Simulation summary

Task: estimate the HSE result for cadmium tin diphosphide chalcopyrite.
Answer: calculated E_gap 1.14 eV
Experimentally, CdSnP2 (I-42d) has a band gap of 1.17 eV (chalcopyrite).

Task: estimate the evGW0 result for KSi3As3 (Pbam, #55).
Answer: calculated E_gap 2.48 eV

Task: estimate the DD-RSH-CAM with spin-orbit coupling result for ZnAlON (Pmn21).
Answer: calculated E_gap 4.73 eV

Q: What does DD-r²SCANH give for Al2MgSiN4 (I-42m, #121)?
A: The calculated E_gap is 5.51 eV.

Q: What does GW (G0W0 from r²SCAN) give for YAG (yttrium aluminum garnet) (start: r²SCAN)?
A: The calculated E_gap is 7.42 eV.
In experiments on it, the band gap is 6.5 eV (garnet, 298 K).

Q: What does r²SCAN+D4 give for Bi7YGe8Te20 (P3m1, #156)?
A: The calculated E_gap is 0.98 eV.

Task: estimate the r²SCAN+rVV10 result for the lithium hafnium nitride LiHf3N4 (I4/mmm, #139).
Answer: calculated E_gap 0.00 eV

Task: estimate the r²SCAN result for PbNb2O6 (Pnma).
Answer: calculated E_gap 2.74 eV

Q: What does r²SCAN+rVV10 give for lithium indate (I4_1/amd, #141)?
A: The calculated E_gap is 2.58 eV.
In the lab, it shows a band gap of 4.0 eV (tetragonal, powder, UV-vis diffuse reflectance).

Q: What does HSE give for HgTa2O6 (Pbcn)?
A: The calculated E_gap is 4.57 eV.

Q: What does HSE give for the lead bismuth telluride Pb2Bi2Te5 (P-3m1, #164)?
A: The calculated E_gap is 1.02 eV.

Task: estimate the HSE result for the cadmium zinc telluride Cd3ZnTe4 (R3m, #160).
Answer: calculated E_gap 1.57 eV